{"formula": "K1 S2 Sc1", "sg": "P-3m1, trigonal", "xc": "mBJ", "hole mass (harmonic mean over directions) [m_e]": 0.670}
{"formula": "Ag2Si", "sg": "R-3m", "case": "on the lattice of Li2Si", "xc": "DFT (PBEsol)", "resistivity from phonons at 300 K (in the basal plane) [μΩ cm]": 14.28, "resistivity from phonons at 300 K (along c) [μΩ cm]": 26.51, "electron-phonon coupling constant λ": 0.444, "electrons' mean free path at 300 K [nm]": 8.886}
{"formula": "Fe2 Ge2 La1", "sg": "I4/mmm, tetragonal", "case": "uniaxially strained by +1.6% along [100]", "xc": "DFT (r2SCAN)", "lattice constant c [Å]": 10.05, "density [g/cm³]": 7.611, "mean distance to the nearest neighbour [Å]": 2.502, "shortest distance from Fe to its first shell of neighbours [Å]": 2.321, "longest distance from Fe to its first shell of neighbours [Å]": 2.338, "mean transverse strain [%]": -0.492, "experiment": "unstrained Fe2 Ge2 La1 (CeAl2Ga2 type, I4/mmm): a = 4.11, c = 10.581 Å"}
{"formula": "MgZn2S3", "sg": "Imm2", "case": "on the lattice of MgZn2Se3", "xc": "r2SCAN+D3(BJ)-ATM", "calculated smallest direct gap [eV]": 2.479}
{"formula": "Ge1 La2 Rh1", "sg": "Amm2, orthorhombic", "xc": "hybrid DFT (HSE06)", "calculated band gap [eV]": 0.00}
{"formula": "NiSi2", "sg": "Pnnm", "xc": "SevenNet-0 (machine-learned potential)", "remark": "doubtful: it relaxed to a cell whose proportions differ from the given one's by over 8%", "volume [Å³/atom]": 14.1, "experiment": "NiSi2 (Fm-3m): volume = 13.17 Å³/atom (diffraction)"}
{"formula": "Ga4AlInN2As4", "sg": "P1", "xc": "DFT (PBEsol)", "density of states within about 0.4 eV of the Fermi level [states/eV per atom]": 0.065, "shear modulus (Hill average) [GPa]": 45.47, "Young's modulus (Hill average) [GPa]": 115.7, "highest zone-centre vibration of the computed cell [cm⁻¹]": 638.9, "energy of mixing from Ga2AlNAs2 and Ga2InNAs2 in the Cm structure [meV/atom]": 5.438, "Poisson's ratio (Hill average)": 0.272}
{"formula": "In4 P5 Y1", "sg": "I-4m2, tetragonal", "xc": "DFT (PBEsol)", "lowest optical phonon at the zone centre (negative if imaginary) [cm⁻¹]": 31.07}
{"formula": "Pt1 Ta4", "sg": "Fmmm, orthorhombic", "xc": "WC", "calculated band gap [eV]": 0.00}
{"formula": "Ga3AlN2Sb2", "sg": "P3m1", "xc": "DFT (PBEsol)", "remark": "doubtful: it relaxed to a cell whose proportions differ from the given one's by over 8%", "density of states within about 0.2 eV of the Fermi level [states/eV per atom]": 0.372}
{"formula": "Cu2 Mo1 Rh4 W1", "sg": "Cmmm, orthorhombic", "xc": "r2SCAN+SOC", "volume [Å³/atom]": 13.6}
{"formula": "HfSe2", "sg": "R-3m", "case": "at 0.5 GPa", "xc": "r2SCAN+D3(BJ)", "volume [Å³/atom]": 25.3}
{"formula": "MgCuIn", "sg": "F-43m", "xc": "DFT-LDA", "density of states within about 0.2 eV of the Fermi level [states/eV per atom]": 0.382, "mean Fermi velocity [10⁵ m/s]": 10.96, "shear modulus (Hill average) [GPa]": 29.34, "Young's modulus (Hill average) [GPa]": 77.55, "elastic constant C11 [GPa]": 116.1, "elastic constant C12 [GPa]": 50.57}
{"formula": "Au1 F1 Rb2", "sg": "Cmcm, orthorhombic", "xc": "DFT (PBEsol)", "lowest optical phonon at the zone centre (negative if imaginary) [cm⁻¹]": -62.46}
{"formula": "B3 BeSe", "xc": "DFT (PBEsol)", "remark": "without LO-TO splitting", "top optical phonon [cm-1]": 509, "experiment": "BeSe (F-43m): highest zone-centre phonon = 501 cm⁻¹ (film, Raman scattering)"}
{"formula": "BaLa2Ir", "sg": "R3m", "xc": "hybrid DFT (HSE06)", "volume [Å³/atom]": 41.4}